compound; symmetry; case; method; remark; result; experiment
GeSi₃; P-4m2; -4.5% biaxial strain in the (001) plane; Tersoff (force field); without LO-TO splitting; highest phonon wavenumber at q = 0 (without LO–TO splitting) 549 cm-1; Si0.75Ge0.25 (diamond-type random alloy, Fd-3m): highest zone-centre phonon 502 cm⁻¹ (film, 300 K, Raman scattering)
MgZnHf₂O₆; R3; -0.8% biaxial strain in the (0001) plane; r2SCAN meta-GGA; -; CBM effective mass 1.54 m₀; -
Hf3ZrS8; P-3m1; on the lattice of Hf3TiS8; rev-vdW-DF2; -; calculated energy gap 0.76 eV; -
CoAl; Pmm2; -; DFT (PBE); -; longest Al–X distance (X = first-shell neighbor) 3.070 Å; -
PbGe₃Si₂N₈; Pm; -; GLLB-SC; doubtful; harmonic mean of the directional hole effective masses 2.036 m₀; -
rock-salt RbBr; Fm-3m; -; DFT (PBEsol); -; volume per atom 40.1 Å3/atom; volume 40.65 Å³/atom (diffraction)
AlInO₃; R3c; -; HSE06 hybrid DFT; -; calculated energy gap 4.09 eV; -
SnSi₂; Fm-3m; -; DFT-LDA; doubtful: it includes the strain energy of another functional's geometry; relative energy E_rel (reference: P3m1 structure) 559.5 meV/atom; -